Compound & Symmetry & Case & Functional & Remark & Result & observed \\
\hline
fcc Ir & Fm-3m, No. 225 & +1.6% biaxial strain in the (111) plane & PBEsol & - & DOS within ~0.2 eV of E_F 0.956 states/eV per atom; average Fermi velocity 7.592 10⁵ m/s; Drude ħω_p (rms average over x, y and z) 10.50 eV; free-carrier plasma energy in the ab plane 10.51 eV; free-carrier plasma energy in the c direction 10.48 eV; mean ρ_0 × λ over crystal directions 3.736 10⁻¹⁶ Ω m² & Ir (Fm-3m): product of resistivity and mean free path = 3.8 10⁻¹⁶ Ω m² (film, 295 K, by Fuchs' model, Fuchs-Sondheimer fit of resistivity against thickness) \\
Al3 Ni1 Pt1 Rh1 & P3m1, No. 156 & - & LDA & - & DOS within ~0.2 eV of E_F 0.509 states/eV per atom & - \\
Ag1 Ca1 Ge1 & P6₃/mmc, No. 194 & - & LDA & doubtful & DOS within ~0.2 eV of E_F 0.511 states/eV per atom & - \\
ZrAu2 & I4/mmm & - & PBEsol & - & DOS within ~0.2 eV of E_F 0.542 states/eV per atom; average Fermi velocity 2.481 10⁵ m/s & - \\
Ag1 Mg1 Pd2 & P4/mmm, No. 123 & on the lattice of MgPd2Zn & HSE06 & - & DOS within ~0.2 eV of E_F 0.200 states/eV per atom; average Fermi velocity 10.87 10⁵ m/s & - \\
C1 Hf1 Ti2 & P6₃/mmc, No. 194 & - & r²SCAN+SOC & - & DOS within ~0.2 eV of E_F 0.612 states/eV per atom & - \\
Y4SbP2Se & P2/m & on the lattice of Y4AsP2Se & HSE06 & - & DOS within ~0.2 eV of E_F 0.208 states/eV per atom & - \\
Al4 Ba1 Ga3 & P4/mmm, No. 123 & - & PBEsol & - & DOS within ~0.2 eV of E_F 0.230 states/eV per atom & - \\
Al2 Bi4 Sn1 Zn1 & I-42m, No. 121 & - & HSE06 & - & DOS within ~0.2 eV of E_F 0.011 states/eV per atom & - \\
ZnNb2B6 & P6/mmm & - & r2SCAN & - & DOS within ~0.2 eV of E_F 0.184 states/eV per atom & - \\
Au4 Ba1 Pt1 & Cmmm, No. 65 & at 1 GPa & SCAN+rVV10 & - & DOS within ~0.2 eV of E_F 0.272 states/eV per atom & - \\
D022 VAl₃ & I4/mmm, No. 139 & +6.75% shear strain between [100] and [001] & TM & - & DOS within ~0.2 eV of E_F 0.236 states/eV per atom; average Fermi velocity 2.005 10⁵ m/s; E_strain 23.40 meV/atom; shear stress component 7.817 GPa & - \\
Sc2Ag3 & I4/mmm & at 10 GPa & MS2 & - & DOS within ~0.2 eV of E_F 0.576 states/eV per atom & - \\
Ge1 Ni1 & P4/nmm, No. 129 & -3% biaxial strain in the (110) plane & MS2 & - & DOS within ~0.2 eV of E_F 0.293 states/eV per atom; average Fermi velocity 5.935 10⁵ m/s & - \\
SrCaPt2Ga & Imm2 & - & r²SCAN+SOC & - & DOS within ~0.2 eV of E_F 0.362 states/eV per atom & - \\
Ca1 F6 Na1 Rb2 & Fm-3m, No. 225 & at 9 GPa & HISS & doubtful: a missing or small moment may come from starting with too little spin, or none & DOS within ~0.2 eV of E_F 1.280 states/eV per atom & - \\
Ru1 Si1 Ta1 & Cmcm, No. 63 & on the lattice of TaCoSi & r²SCAN+rVV10 & - & DOS within ~0.2 eV of E_F 0.720 states/eV per atom & - \\
Ta2Ir & I4/mmm & on the lattice of Zr2Ir & r2SCAN & - & DOS within ~0.2 eV of E_F 1.064 states/eV per atom; average Fermi velocity 4.009 10⁵ m/s; Drude ħω_p (rms average over x, y and z) 5.423 eV; free-carrier plasma energy in the ab plane 5.734 eV; free-carrier plasma energy in the c direction 4.742 eV; mean ρ_0 × λ over crystal directions 8.399 10⁻¹⁶ Ω m² & - \\
C4 Nb1 Si1 Ta2 & P3m1, No. 156 & - & r2SCAN & - & DOS within ~0.2 eV of E_F 0.455 states/eV per atom & - \\
Ra2YMoO6 & Fm-3m & - & PBEsol+U & - & DOS within ~0.2 eV of E_F 0.347 states/eV per atom & - \\
Cd1 Cs2 F6 Na1 & Fm-3m, No. 225 & +1.2% biaxial strain in the (001) plane & WC & - & DOS within ~0.2 eV of E_F 0.860 states/eV per atom & - \\
Pt1 Ti2 V1 & P4/mmm, No. 123 & on the lattice of Hf2VPt & OFR2 & - & DOS within ~0.2 eV of E_F 1.189 states/eV per atom; average Fermi velocity 3.042 10⁵ m/s & - \\
Hf2 N4 Ta1 Zr1 & P3m1, No. 156 & - & HSE12 & - & DOS within ~0.2 eV of E_F 0.275 states/eV per atom & - \\
Se4 Ti1 Zr1 & P2/m, No. 10 & -3% uniaxial strain along [010] & r²SCAN+D3(BJ) & - & DOS within ~0.2 eV of E_F 0.125 states/eV per atom; E_strain 7.692 meV/atom; uniaxial stress (tension positive) -3.448 GPa & - \\